Calculated properties

formula & space group & measured & functional & V/N [A^3/atom] \\
\hline
Co-Pt-Be compound CoPtBe$_2$ & Fm-3m, No. 225 & - & r2SCAN & 10.1 \\
Fe$_3$Sb$_2$ (iron antimonide) & P-3m1, No. 164 & - & r²SCAN+rVV10 & 18.8 \\
NiW$_2$O$_6$ (nickel tungsten oxide) & Pbcn, No. 60 & - & r²SCAN+U & 11.0 \\
Hf$_2$MoO$_7$ (hafnium molybdenum oxide) & P2$_1$/c, No. 14 & - & r²SCAN+rVV10 & 11.7 \\
hexagonal Y$_2$O$_3$ & P-3m1, No. 164 & Y2O3 (Ia-3): volume = 14.87 Å³/atom (diffraction) & r2SCAN & 13.5 \\
Na$_{15}$Co$_7$O(CO$_3$)$_{14}$ & P-1, No. 2 & - & r²SCAN+U & 10.7 \\
CrZn$_3$P$_4$ (chromium zinc phosphide) & I-42m, No. 121 & - & r²SCAN+rVV10 & 19.2 \\
FeN (iron nitride) & P4$_2$/mmc, No. 131 & FeN (F-43m): volume = 9.99 Å³/atom (diffraction) & r2SCAN & 10.8 \\
Co2RhSi & P42/mnm & - & r2SCAN & 12.2 \\
KV$_3$Si$_6$O$_{17}$ & Cm, No. 8 & - & r²SCAN+U+rVV10 & 13.0 \\
Th$_2$HfO$_6$ (thorium hafnium oxide) & P-3m1, No. 164 & - & r2SCAN & 13.3 \\
Sb$_2$SiS$_5$ & P-1, No. 2 & - & r²SCAN+rVV10 & 28.5 \\